Crystal & Space group & System & Functional & Remark & Highest Γ-point phonon frequency [cm-1] & lab value \\
\hline
ZrHfS₄ & P-3m1, trigonal & +3% biaxial strain in the (0001) plane & LDA & without LO-TO splitting & 327 & - \\
rock-salt strontium monoselenide & Fm-3m, cubic & -2.4% uniaxial strain along [001] & GGA-PBEsol & without LO-TO splitting & 164 & unstrained SrSe (Fm-3m): zone-centre TO phonon = 141 cm⁻¹ \\
Al₂PSb & P-4m2, tetragonal & - & MACE-MPA-0+D3(BJ) (machine-learned potential) & without LO-TO splitting & 380 & - \\
InBP2 & P-4m2 & - & GGA-PBEsol & without LO-TO splitting & 639 & - \\
B2 cobalt monoaluminide & Pm-3m, cubic & at 15 GPa & GGA-PBE & without LO-TO splitting & 371 & - \\
WC-type niobium mononitride & - & +1% biaxial strain in the (0001) plane & GGA-PBEsol & without LO-TO splitting & 536 & - \\
KCNTe & Pbcm & - & GGA-PBEsol & without LO-TO splitting & 2037 & - \\
α′-InAg₃ & - & +3% uniaxial strain along [001] & LDA & doubtful: the k-mesh, or the interpolation on it, may be too coarse; without LO-TO splitting & 177 & - \\
chalcopyrite copper gallium ditelluride & - & -1.6% biaxial strain in the (001) plane & GGA-PBE & without LO-TO splitting & 200 & - \\
fluorite cerium(IV) oxide & - & - & LDA & without LO-TO splitting & 446 & highest zone-centre phonon = 464 cm⁻¹ (cubic fluorite, ceramic, 300 K, Raman scattering) \\
InAlO3 & R3m & +1.6% uniaxial strain along [0001] & GGA-PBE & without LO-TO splitting & 612 & - \\
cubic strontium tin oxide & Pm-3m, cubic & - & GGA-PBEsol & without LO-TO splitting & 691 & - \\
gallium(III) nitride & - & -1% biaxial strain in the (0001) plane & GGA-PBE & without LO-TO splitting & 665 & unstrained GaN (P63mc): highest zone-centre phonon = 692 cm⁻¹ (300 K, inelastic x-ray scattering) \\
rutile-type zirconium oxide & P4₂/mnm, tetragonal & -2.25% biaxial strain in the (001) plane & GGA-PBEsol & without LO-TO splitting & 808 & unstrained ZrO2 (monoclinic, P21/c): highest zone-centre phonon = 753 cm⁻¹ (powder, Raman spectroscopy) \\
Bi₂Cd₂O₇ & Fd-3m, cubic & - & MACE-MPA-0 (machine-learned potential) & without LO-TO splitting & 664 & - \\
tiemannite (mercuric selenide) & - & +2.4% biaxial strain in the (001) plane, other dimensions held & r²SCAN & without LO-TO splitting & 102 & unstrained HgSe (F-43m): highest zone-centre phonon = 133 cm⁻¹ (90 K, Raman scattering) \\
MoWSe₄ & - & 2D sheet, +2.4% uniaxial strain along a shortest lattice vector & PET-OMat-S (machine-learned potential) & without LO-TO splitting & 329 & - \\
Cd2SbCl & P3m1 & - & GGA-PBE & without LO-TO splitting & 187 & - \\
GaIn₂P₃ & I-4m2, tetragonal & -3% biaxial strain in the (001) plane & GGA-PBE & without LO-TO splitting & 349 & - \\
1T-SnSe2 & P-3m1 & at 2 GPa & PET-OMat-S+D3(BJ) (machine-learned potential) & without LO-TO splitting & 238 & - \\
arsenic(III) telluride & C2/m, monoclinic & - & r²SCAN+rVV10 & without LO-TO splitting & 203 & highest zone-centre phonon = 200 cm⁻¹ (alpha, monoclinic, powder, 300 K, Raman spectroscopy) \\
Sn₃Na & Pm-3m, cubic & +2.4% uniaxial strain along [001], other dimensions held & MACE-MPA-0 (machine-learned potential) & without LO-TO splitting & 148 & - \\
rhombohedral LaGaO3 & R-3c & - & MACE-MPA-0 (machine-learned potential) & without LO-TO splitting & 660 & - \\
SnMg₂Cd & F-43m, cubic & - & PET-OMat-S (machine-learned potential) & without LO-TO splitting & 182 & - \\
rock-salt lead(II) telluride & Fm-3m, cubic & - & GGA-PBEsol & without LO-TO splitting & 45 & highest zone-centre phonon = 31.69 cm⁻¹ (300 K, zone-centre TO phonon) \\
In2PAs & P-4m2 & +4.5% uniaxial strain along [001], other dimensions held & GFN1-xTB (tight binding) & without LO-TO splitting & 303 & - \\
MoSnS₄ & P-6m2, hexagonal & +4.5% uniaxial strain along [0001] & PET-OMat-S+D3(BJ) (machine-learned potential) & without LO-TO splitting & 416 & - \\
lithium bismuthate & R-3c, rhombohedral & - & MACE-MPA-0 (machine-learned potential) & without LO-TO splitting & 635 & - \\
ZnTlY₃P₄ & P-43m, cubic & - & GGA-PBE & without LO-TO splitting & 297 & - \\
ZrSi2N4 & R3m & +3.6% biaxial strain in the (0001) plane & GGA-PBEsol & without LO-TO splitting & 918 & - \\
GeSi₃ & P3m1, trigonal & -3% biaxial strain in the (0001) plane & GGA-PBE & without LO-TO splitting & 512 & Si0.75Ge0.25 (diamond-type random alloy, Fd-3m): highest zone-centre phonon = 502 cm⁻¹ (film, 300 K, Raman scattering) \\
AlBNAs & P3m1, trigonal & - & LDA & without LO-TO splitting & 1134 & - \\